First-principles data

- Sr2LaSc4Sb4S3 (I4/mmm): DFT-r2SCAN ΔH_f -1.65 eV atom⁻¹
- Th2Ta2C3 (C2/m), (101) surface plane: DFT-PBEsol electron work function 3.47 eV
- Ag3Al2O4 (P-3m1): DFT-r2SCAN average volume per atom 11.7 Å³/atom
- K5As4 (P21/c): DFT-PBEsol bulk elastic modulus 13 GPa
- Bi24O37 (P1): DFT-r2SCAN average volume per atom 17.1 Å³/atom
- Li2Tl2GeS4 (C222): DFT-r2SCAN ΔH_f -0.84 eV atom⁻¹
- LaLuO3 (lanthanum lutetium oxide) (R3c): DFT-HSE06 calculated minimum direct energy gap 5.84 eV; vs measured: LaLuO3 (Pnma): optical gap = 5.6 eV (at an unstated temperature, on a single crystal)
- Y7PuB16 (P6/mmm): DFT-r2SCAN total magnetic moment per atom 0.00 μB/atom
- RbLaSi2Te2O12 (P-3): r2SCAN+rVV10 shear modulus 46 GPa, Young's modulus 119 GPa
- BaPd2Sn (Pnma), (010) surface plane: DFT-r2SCAN electron work function 3.33 eV
- Ta4GeC3 (P63/mmc), (10-12) surface plane: DFT-PBEsol electron work function 3.90 eV
- Tc3C2 (P-6m2): DFT-r2SCAN ρ_calc 9.89 g/cc, energy relative to the most stable decomposition products 39 meV atom⁻¹, energy of cohesion 6.84 eV atom⁻¹, density of states at the Fermi level 0.32 per eV per atom